DFT results

formula	symmetry	system	method	result	experimental value
tetragonal Hf$_2$Ag	I4/mmm	-	DFT-r2SCAN	lattice parameter a 3.199 Å; unit-cell parameter c 11.92 Å	-
monoclinic Hf$_2$Zr$_3$NbN$_6$	P2/m	N-site O (O$_{N}$) (next to 1 Hf, 1 Nb and 4 Zr), substitution level 1/12	DFT-PBEsol	lattice parameter a 5.539 Å; unit-cell edge length b 3.190 Å; unit-cell parameter c 7.773 Å; mean dopant-site bond length (CN = 6) 2.315 Å; ΔV$_{atom}$/V$_{atom}$ 0.090 %	-
tetragonal platinum monosulfide	-	Pt-site Sb (Sb$_{Pt}$), substitution level 1/16	DFT-r2SCAN	lattice parameter a 3.521 Å; unit-cell parameter c 6.172 Å; mean dopant-site bond length (CN = 4) 2.606 Å; ΔV$_{atom}$/V$_{atom}$ 2.471 %	-
trigonal ordered Sn$_{0.75}$Ge$_{0.25}$Se$_2$	P-3m1	-	PBE+D3(BJ)	lattice parameter a 7.562 Å; unit-cell parameter c 5.969 Å; mass density 5.958 g cm⁻³; average nearest-neighbor distance 2.655 Å; average interlayer spacing 5.969 Å	-
cubic MnAl$_{12}$	Im-3	Al-site Ni (Ni$_{Al}$), substitution level 1/24	DFT-r2SCAN	lattice parameter a 7.363 Å; mean dopant-site bond length (CN = 11) 2.683 Å; ΔV$_{atom}$/V$_{atom}$ -1.810 %	-
Pt (platinum)	-	-	DFT-r2SCAN	lattice parameter a 3.943 Å	a = 3.92 Å (cubic)
rhombohedral ordered Ge$_{0.875}$Si$_{0.125}$	R3	Si-site B (B$_{Si}$), substitution level 1/4	DFT-PBEsol	lattice parameter a 9.638 Å; unit-cell parameter c 5.961 Å; mean dopant-site bond length (CN = 4) 2.126 Å; ΔV$_{atom}$/V$_{atom}$ -2.809 %	-
trigonal HfZrTiN$_3$	P3m1	N-site B (B$_{N}$) (next to 3 Hf and 3 Zr), substitution level 1/12	DFT-PBE	lattice parameter a 3.188 Å; unit-cell parameter c 7.740 Å; mean dopant-site bond length (CN = 6) 2.291 Å; ΔV$_{atom}$/V$_{atom}$ 1.602 %	-
orthorhombic germanium(II) sulfide	Pnma	-	rev-vdW-DF2	lattice parameter a 10.55 Å; unit-cell edge length b 3.669 Å; unit-cell parameter c 4.304 Å; mass density 4.174 g cm⁻³; average nearest-neighbor distance 2.455 Å; average interlayer spacing 5.274 Å	a = 10.47, b = 3.64, c = 4.3 Å (295 K, on the paper's own axes), density 4.2 g/cm³ (orthorhombic, B16 type)
monoclinic MoP$_2$ (molybdenum diphosphide)	C2/m	-	DFT-PBE	lattice parameter a 8.508 Å; unit-cell edge length b 3.164 Å; unit-cell parameter c 7.509 Å; mass density 5.943 g cm⁻³; average nearest-neighbor distance 2.399 Å; conventional unit-cell parameter β 119.2 deg	c = 7.472 Å (X-ray diffraction, on the paper's own axes)
tetragonal GeSc$_2$Te$_4$	I-4m2	Sc-site Pb (Pb$_{Sc}$) (site 2 of 2), 10% Pb doping	DFT-PBE	lattice parameter a 5.959 Å; unit-cell parameter c 11.87 Å; mean dopant-site bond length (CN = 6) 3.181 Å; ΔV$_{atom}$/V$_{atom}$ 2.344 %	-
tetragonal RuNiAl$_2$	P4/mmm	-	DFT-PBEsol	lattice parameter a 2.977 Å; unit-cell parameter c 5.680 Å; mass density 7.052 g cm⁻³; average nearest-neighbor distance 2.537 Å; minimum atomic pair distance r$_{min}$ 2.536 Å	-